1. Mo3Nb2Ti (#35), (010) surface, 6.8 Å slab: r²SCAN average nearest-neighbour interatomic distance 2.713 angstrom, slab thickness between the outermost nuclei 4.606 angstrom, smallest interatomic separation 2.664 angstrom
2. M-YTaO4 (C2/c), (110) surface, 4.7 Å film: DFT-LDA theoretical band gap Eg 4.40 eV; vs experimental value: bulk YTaO4 (C2/c): band gap 5.0 eV (transmittance)
3. Ba4N2HBr (#166): GGA-PBEsol K0 39 GPa
4. BiTaTi2 (#123), (110) surface, 9.8 Å slab: HISS density of states N(E) averaged over approximately EF ± 0.2 eV 0.428 states/eV per atom
5. AlAg (#42): r²SCAN lattice parameter a 5.641 angstrom, length of lattice vector b 5.648 angstrom, unit-cell edge length c 24.80 angstrom
6. W2C (Pbcn), Mo substituting for W, 1 in 16: r2SCAN+rVV10 substitution energy E_sub -0.24 eV
7. AlCo5 (#189), (10-10) surface, 7.4 Å slab: r²SCAN net magnetic moment μ 1.47 Bohr magnetons per atom
8. FeGdC2 (#38): GGA-PBEsol (remark: doubtful) lattice parameter a 3.672 angstrom, length of lattice vector b 4.508 angstrom, unit-cell edge length c 5.824 angstrom, crystallographic density Dx 8.168 g cm⁻³, average nearest-neighbour interatomic distance 1.826 angstrom, smallest interatomic separation 1.405 angstrom; vs experimental value: a = 3.69, b = 4.559, c = 6.007 Å (polycrystal, powder diffraction, on the paper's own axes)
9. distrontium copper trioxide (Sr2CuO3) (#71), P dopant on a Cu site (P_Cu), substitution level 1/5: r²SCAN density of states N(E) averaged over approximately EF ± 0.4 eV 0.113 states/eV per atom
10. Zn4Pd4EuSrBa2 (#12): GGA-PBEsol crystallographic density Dx 7.011 g cm⁻³, average nearest-neighbour interatomic distance 2.785 angstrom, lattice parameter a 18.50 angstrom, length of lattice vector b 4.403 angstrom, unit-cell edge length c 7.681 angstrom, lattice parameter β (conventional cell) 114.5 degrees
11. CoRhHfSc (#216), (110) surface, 6.7 Å slab: r²SCAN near-EF spin polarization 1.74 %, largest on-site spin moment 1.454 μB
12. SnMg2Cs4Si (#38): PET-OMat-S (machine-learned potential) vt (polycrystal) 1.154 km/s, Debye characteristic temperature from elastic data 107.5 K
13. double perovskite strontium aluminum tantalate (#225), Cr dopant on an Al site (Cr_Al), substitution level 1/4: GGA-PBEsol total magnetization of the cell 2.999 μB, largest on-site spin moment 2.582 μB
14. PtScMg, film, in (001) orientation,, around 8 Å in thickness, indices relative to the ordered structure's axes, outermost Sc exchanged for Ti: GGA-PBEsol density of states N(E) averaged over approximately EF ± 0.2 eV 0.913 states/eV per atom
15. In4Ba6O10TeSe (#139): MACE-MPA-0 (machine-learned potential) highest Γ-point phonon frequency of the simulation cell 632.9 cm^-1, mixing energy relative to Ba3In2O5Se and Ba3In2O5Te in the P4/mmm structure 2.354 meV per atom
16. Zn4Pt5Sc (#123): PET-OMat-S (machine-learned potential) Hill shear modulus 58.44 GPa, isotropic Young's modulus in the Voigt–Reuss–Hill (VRH) scheme 156.7 GPa, stiffness matrix element C11 238.4 GPa, stiffness matrix element C12 109.2 GPa, stiffness matrix element C13 145.1 GPa, stiffness matrix element C33 200.4 GPa
17. cuprous hexafluoroantimonate (CuSbF6) (#163), Mg dopant on a Cu site (Mg_Cu), substitution level 1/6: SOGGA density of states N(E) averaged over approximately EF ± 0.4 eV 0.180 states/eV per atom
18. MnGa2S3Te (P1), Zn substituting for Ga (site 1 of 2), 1 in 10: PBE0 theoretical ε(lowest unoccupied) − ε(highest occupied) 1.647 eV, total magnetization of the cell 24 μB, largest on-site spin moment 4.485 μB
19. CrBaS2 (#129): r²SCAN lattice parameter a 4.616 angstrom, unit-cell edge length c 9.156 angstrom, crystallographic density Dx 4.315 g cm⁻³, average nearest-neighbour interatomic distance 2.598 angstrom, smallest interatomic separation 2.425 angstrom
20. Ga2In3Te5 (#139), (110) surface, 6.1 Å slab: r2SCAN+SOC (remark: doubtful: the k-mesh, or the interpolation on it, may be too coarse) density of states N(E) averaged over approximately EF ± 0.2 eV 0.350 states/eV per atom
21. AlB2-type tantalum diboride (#191), (10-11) surface, 12.4 Å slab: PET-OMat-S (machine-learned potential) E_surf 1.65 J/m2
22. Cu9Al4 (P-43m), neutral Al vacancy (11-fold site), 52-atom cell: r2SCAN+D4 density of states N(E) averaged over approximately EF ± 0.4 eV 0.226 states/eV per atom
23. PtMg2BaSi (#107), neutral Si self-interstitial (Si_i), vs. pure elements, 25 atoms/cell: r2SCAN+SOC (remark: doubtful: it includes the strain energy of another functional's geometry) formation energy E_f 0.91 eV
24. ReW3MoS9Te (#8): HSE06+D3(BJ) (remark: doubtful) theoretical band gap Eg 0.27 eV
25. rock-salt GaN (Fm-3m), Fe substituting for Ga, 1 in 27: r²SCAN (remark: doubtful) theoretical maximum gap around the Fermi energy 0.884 eV; vs experimental value: undoped GaN (2H, P63mc): band gap 3.44 eV (direct)
26. Ba3Sr (Cmcm), (001) surface, 3.4 Å film: r²SCAN average nearest-neighbour interatomic distance 4.325 angstrom, slab thickness between the outermost nuclei 0.000 angstrom, smallest interatomic separation 4.325 angstrom
27. InBa3Sb2O9 (#164), Cs dopant on a Ba site (Cs_Ba) (site 1 of 2), dopant: Cs, 11.1%: HISS density of states N(E) averaged over approximately EF ± 0.4 eV 0.034 states/eV per atom
28. K2HOCl (P21/m): PBEsol+D3(BJ) (remark: doubtful: it includes the strain energy of another functional's geometry) E_form -1.70 eV atom⁻¹
29. InLaMgSr, film, in (110) orientation,, with a thickness of about 14 Å: HSE density of states N(E) averaged over approximately EF ± 0.2 eV 0.707 states/eV per atom
30. V3NbTa2N6 (#174), neutral vanadium vacancy (Vac_V) (3-fold site), supercell of 36 atoms: r²SCAN density of states N(E) averaged over approximately EF ± 0.4 eV 0.272 states/eV per atom
31. Mn3NaO6 (#12), (010) surface, 12.6 Å slab: r2SCAN+rVV10 ionisation energy 4.25 eV
32. Cd5ZnS4TeSe (Pm): HSE theoretical band gap Eg 1.29 eV